PrAlGe (I41md): calculated and measured properties

Lattice constant a. Calculations give 4.188 Å with GGA-PBEsol and 4.155 Å with DFT-LDA. Experiment gives 4.253 Å (diffraction) and 4.25 Å (295 K, powder X-ray diffraction).

Net moment. Calculations give 0.673 μB/atom with HSE, 0.736 μB/atom with PBEsol+SOC, 0.766 μB/atom with r²SCAN, 0.748 μB/atom with TM, 0.746 μB/atom with DFT-LDA, 0.746 μB/atom with GGA-PBE and 0.746 μB/atom with GGA-PBEsol. Experiment gives 0.767 μB/atom (along c, at a low temperature, from the magnetisation, on a single crystal) and 0.8167 μB (saturation moment per atom, along c, 2 K, saturation magnetization).

Lattice constant c. Calculations give 14.58 Å with DFT-LDA. In the lab it is 14.623 Å (295 K, powder X-ray diffraction) and 14.641 Å (diffraction).

Bulk modulus. Calculations give 81 GPa with r²SCAN. Experiment gives 81.4 GPa (synchrotron powder XRD in a diamond anvil cell).

Volume. Calculations give 22.84 Å³/atom with MACE-MPA-0 (machine-learned potential), 22.67 Å³/atom with r²SCAN, 22.85 Å³/atom with PET-OMat-S (machine-learned potential), 21.61 Å³/atom with GGA-PBEsol and 20.97 Å³/atom with DFT-LDA. In the lab it is 22.07 Å³/atom (diffraction).